## C15 Mo₂Zr
r2SCANh results
cell volume per atom: 18.1 Å³ per atom
measured: volume = 18.36 Å³/atom (diffraction)

## CsSnI₃ (caesium tin iodide) (space group Pnma, No. 62)
AM05 results
remark: it relaxed far from the starting structure
cell volume per atom: 47.0 Å³ per atom
measured: volume = 43.59 Å³/atom (300 K, diffraction)

## Ba₃GeS₅ (space group Pnma, No. 62)
vdW-DF2 results
cell volume per atom: 30.1 Å³ per atom
measured: volume = 27.49 Å³/atom (296 K, diffraction)

## chiolite (Al₃Na₅F₁₄)
r²SCAN results
cell volume per atom: 11.4 Å³ per atom
measured: volume = 11.63 Å³/atom (diffraction)

## A15 trivanadium silicide
vdW-DF-cx results
cell volume per atom: 12.6 Å³ per atom
measured: volume = 13.30 Å³/atom (diffraction)

## magnetite (triiron tetraoxide)
revPBE+D3 results
remark: D3 may have made this false
cell volume per atom: 10.4 Å³ per atom
measured: volume = 10.54 Å³/atom (12 K, diffraction)

## In₂La₂BaS₇ (space group Pbam, No. 55)
HSE results
cell volume per atom: 24.7 Å³ per atom

## 1T-titanium disulphide
GGA-PBE results
cell volume per atom: 22.1 Å³ per atom
measured: volume = 18.96 Å³/atom (diffraction)